Computed values

When orthorhombic lanthanum scandate is calculated with G0W0@r²SCAN, the theoretical G₀W₀ gap is 6.97 eV. When it is measured, the band gap is 6.0 eV (onset of optical conductivity). When LuYO3 in P63/mmc is calculated with G0W0@r²SCAN, the theoretical G₀W₀ gap is 5.33 eV. When indium nitride (InN) in Pm-3n, #223 is calculated with G0W0@r²SCAN, the theoretical G₀W₀ gap is 0.70 eV. As measured, InN (phase not stated) has a band gap of 0.7 eV (approximate, revised value). When O6TeW in R-3, #148 is calculated with G0W0@r²SCAN, the theoretical G₀W₀ gap is 3.65 eV. We ran G0W0@r²SCAN on As2GeO7 in P21, #4 and found that its theoretical G₀W₀ gap is 5.94 eV. We ran G0W0@r²SCAN on LiZn2InSeS3 in P2/m and found that its theoretical G₀W₀ gap is 3.00 eV. When rubidium orthoborate (Rb3BO3) in P21/c, #14 is calculated with G0W0@r²SCAN, the theoretical G₀W₀ gap is 5.44 eV. We ran G0W0@r²SCAN on F2SSr2 in P-3m1, #164 and found that its theoretical G₀W₀ gap is 5.50 eV. We ran G0W0@r²SCAN on Cs2F6Te in Fm-3m, #225 and found that its theoretical G₀W₀ gap is 7.47 eV. We ran G0W0@r²SCAN on ordered Mg0.5Zn0.5O in Pmc21, #26 and found that its theoretical G₀W₀ gap is 4.74 eV. Experiment gives Mg0.5Zn0.5O (alloy) a band gap of 4.5 eV (film). We ran G0W0@r²SCAN on KLi2O2Rb in Pcca, #54 and found that its theoretical G₀W₀ gap is 5.16 eV. We ran G0W0@r²SCAN on Ba8F23Li6Mg2N in I4/mmm, #139 and found that its theoretical G₀W₀ gap is 5.11 eV. We ran G0W0@r²SCAN on B6Ba6BiO18Sc in R-3, #148 and found that its theoretical G₀W₀ gap is 6.41 eV. We ran G0W0@r²SCAN on STAS (Al3O14Si2Sr3Ta) and found that its theoretical G₀W₀ gap is 7.57 eV. We ran G0W0@r²SCAN on RaBa(O2)2 in P21/m and found that its theoretical G₀W₀ gap is 6.03 eV. We ran G0W0@r²SCAN on scheelite strontium tungstate in I41/a, #88 and found that its theoretical G₀W₀ gap is 7.06 eV. We ran G0W0@r²SCAN on yttrium oxycarbonate (Y2O2(CO3)) in Cmcm, #63 and found that its theoretical G₀W₀ gap is 6.98 eV. We ran G0W0@r²SCAN on B3Ba4LaO9Te in C2221, #20 and found that its theoretical G₀W₀ gap is 5.27 eV. We ran G0W0@r²SCAN on ordered Cs0.5K0.5Se in Pmc21, #26 and found that its theoretical G₀W₀ gap is 3.06 eV. When Na4(BH4)3Br in P2/c is calculated with G0W0@r²SCAN, the theoretical G₀W₀ gap is 9.14 eV. We ran G0W0@r²SCAN on Mo2NdO8Rb in Pbcn, #60 (remark: 4f levels left out) and found that its theoretical G₀W₀ gap is 6.05 eV. We ran G0W0@r²SCAN on AcLaN2 in Cm, #8 (atoms: as cut) and found that its theoretical G₀W₀ gap is 1.48 eV. We ran G0W0@r²SCAN on InGaTeO6 in P42nm and found that its theoretical G₀W₀ gap is 3.27 eV. When AlCs2GaTe4 in C2/c, #15 is calculated with G0W0@r²SCAN, the theoretical G₀W₀ gap is 3.08 eV. When InO8RbW2 in C2/c, #15 is calculated with G0W0@r²SCAN, the theoretical G₀W₀ gap is 5.18 eV. We ran G0W0@r²SCAN on Bi2SF4 in R-3m and found that its theoretical G₀W₀ gap is 3.63 eV. We ran G0W0@r²SCAN on ordered Cd0.25Zn0.75P2 in C2, #5 and found that its theoretical G₀W₀ gap is 2.09 eV. When KScO2 in R-3m is calculated with G0W0@r²SCAN, the theoretical G₀W₀ gap is 6.31 eV. When BrCd3Cl4HO in R-3m, #166 is calculated with G0W0@r²SCAN, the theoretical G₀W₀ gap is 3.03 eV. We ran G0W0@r²SCAN on B4Ga3O12Tl in R-3c, #167 and found that its theoretical G₀W₀ gap is 5.42 eV. We ran G0W0@r²SCAN on Cs6Tl2YTe4F23 in P2/m and found that its theoretical G₀W₀ gap is 5.20 eV. When LiAlGe2Se4 in P21/c (against: water) is calculated with G0W0@r²SCAN, the theoretical G₀W₀ gap is 2.66 eV.